DFT results

cubic aluminum antimonide [F4̄3m, #216] / GGA-PBEsol / theoretical smallest direct gap 1.449 eV; vs expt.: smallest direct gap = 2.2 eV (zincblende, 300 K)
rock-salt magnesium selenide [Fm3̄m, #225], under uniaxial strain of -1.5% in the [110] direction / RPBE+D3+SOC / theoretical smallest direct gap 2.518 eV; vs expt.: unstrained MgSe (zinc blende, F-43m): band gap = 4.05 eV (300 K)
3C-SiC [F-43m], -3.6% biaxial strain in the (001) plane, other dimensions held / PBEsol+D3(BJ) / theoretical smallest direct gap 4.493 eV; vs expt.: unstrained SiC (cubic, F-43m): smallest direct gap = 6.0 eV (300 K)
Al2BP3 [P3m1] / HSE / theoretical smallest direct gap 2.065 eV
cubic cuprous oxide [Pn3̄m, #224], (001) biaxial strain, ε = +1% / GW (G0W0 from PBE) / theoretical smallest direct gap 1.067 eV; vs expt.: unstrained Cu2O (Pn-3m): band gap = 2.1 eV (direct)
NaMgAs [P4/nmm] / HSE06@PBE / theoretical smallest direct gap 1.745 eV
cubic potassium tantalate, at 6 GPa / HSE06@PBE / theoretical smallest direct gap 4.619 eV; vs expt.: KTaO3 (Pm-3m) at ambient pressure: smallest direct gap = 4.15 eV (295 K, spectroscopic ellipsometry)
cubic FeSbV / HSE / theoretical smallest direct gap 2.104 eV